Calculated properties

Q: What does r2SCAN give for OsSbS [P21/c, no. 14]?
A: The ρ is 10.21 g/cm^3, the ΔE vs. competing phases is -56 meV atom⁻¹ and the atomization energy per atom is 4.87 eV atom⁻¹.
In experiments on OsSbS (P21/c), the density is 10.35 g/cm³ (arsenopyrite type, 298 K, X-ray density).

Task: estimate the r2SCAN result for CaNi2Pb [P4mm, no. 99].
Answer: formation energy from the elements -0.2 eV atom⁻¹

Task: estimate the PBEsol+DMFT at 1200 K result for CoSiF6 [R-3] (double counting: following, kelvin: 1200).
Answer: magnetic-ion contribution to the states at the poorer edge of the DMFT gap (0 if there is no gap or a wide band sets it) 85 %

Q: What does r2SCAN give for Sc2CuSi2 [C2/m, no. 12]?
A: The formation energy from the elements is -0.7 eV atom⁻¹.

Q: What does r2SCAN give for Cs2Zn3Se4 [Ibam, no. 72]?
A: The formation energy from the elements is -1.1 eV atom⁻¹.

Task: estimate the r²SCANh result for SrLu2O4 [Fd-3m].
Answer: calculated smallest valence-to-conduction band separation at the same k-point 4.88 eV, ρ 7.53 g/cm^3 and ΔE vs. competing phases 39 meV atom⁻¹

Q: What does HSEsol give for Rb2AgP3S9 [P1]?
A: The volume per atom is 29 Å^3/atom.

Q: What does a learned potential, on a structure that the potential relaxed and DFT didn't give for NaCoN [Pnma, no. 62]?
A: The MLIP-relaxed volume (no DFT relaxation) is 12.52 Å^3/atom, the E_f (MLIP energy and geometry, not DFT-relaxed) is 0.063 eV atom⁻¹ and the ΔE_MLIP vs. competing phases (MLIP-relaxed, not DFT-relaxed) is 108 meV atom⁻¹.

Task: estimate the r2SCAN result for Gd4Ag15In5 [Cm, no. 8] (remark: the magnetic order is undecided).
Answer: net magnetization 1.2 μB per atom

Task: estimate the revPBE+D3 result for CH4O2Se [P-1].
Answer: ρ 2.53 g/cm^3

Q: What does r2SCAN give for YCo2 [P6/mmm, no. 191]?
A: The largest local moment is 1.65 μB, the Js is 0.00 T, the magnitude of the spin polarization at the Fermi level is 0.0 % and the lowest energy among non-FM spin configurations, referenced to FM is -55 meV per magnetic atom.
When YCo2 (amorphous) is measured, the saturation moment per atom is 1.07 μB (approximate, moment per Co atom).

Q: What does r²SCAN linear response give for Rb2CuFeCl6 [Fm-3m, no. 225] (transition: Néel)?
A: The Néel temperature in the mean-field approximation (linear response) is 90 K, the Curie-Weiss temperature from linear response is -260 K, the magnon band width W_mag (linear-response method) is 25 meV and the spin-wave velocity (linear response) is 18.3 km s⁻¹.

Task: estimate the r2SCAN result for SrMoO4 [F-43m].
Answer: volume per atom 36 Å^3/atom
When SrMoO4 (I41/a) is measured, the volume is 14.59 Å³/atom (diffraction).

Q: What does r2SCAN give for UPt2GaSi [I4mm, no. 107]?
A: The volume per atom is 18 Å^3/atom.

Task: estimate the r2SCAN result for MgPdPtCu [F-43m, no. 216].
Answer: bulk elastic modulus 153 GPa

Task: estimate the diffusion Monte Carlo on cohesion (with LDA's fixed nodes) result for matlockite (lead chlorofluoride).
Answer: atomisation energy per atom calculated with diffusion QMC 3.74 eV atom⁻¹

Task: estimate the r2SCAN result for TlLuMo2O8 [P-3m1, no. 164].
Answer: ρ 5.09 g/cm^3, ΔE vs. competing phases 8 meV atom⁻¹ and atomization energy per atom 5.78 eV atom⁻¹

Task: estimate the PBE result for CsH4BO4 [P4/n, no. 85].
Answer: formation energy from the elements -1.5 eV atom⁻¹

Q: What does PBE give for Li2FeNbO6 [R3, no. 146]?
A: The ρ is 4.33 g/cm^3 and the atomization energy per atom is 5.31 eV atom⁻¹.

Q: What does r²SCAN+rVV10 give for NaSn2I5 [I4/mcm, no. 140]?
A: The net magnetization is 0.0 μB per atom.

Task: estimate the r2SCAN result for PbGd2Se4 [I-42d, no. 122].
Answer: ρ 7.82 g/cm^3, ΔE vs. competing phases 55 meV atom⁻¹ and atomization energy per atom 4.67 eV atom⁻¹

Task: estimate the HSE06 result for CsSr2Cl5 [I4/mcm].
Answer: calculated smallest valence-to-conduction band separation at the same k-point 6.82 eV

Task: estimate the HSE06 result for Bi2TeSe2 [P3m1, no. 156].
Answer: calculated Eg 0.9 eV
In experiments on Bi2TeSe2 (alloy, R-3m), the band gap is 0.25 eV (ARPES at 10-80 K).

Task: estimate the PBE result for MgRh7H2 [Fm-3m].
Answer: net magnetization 0.0 μB per atom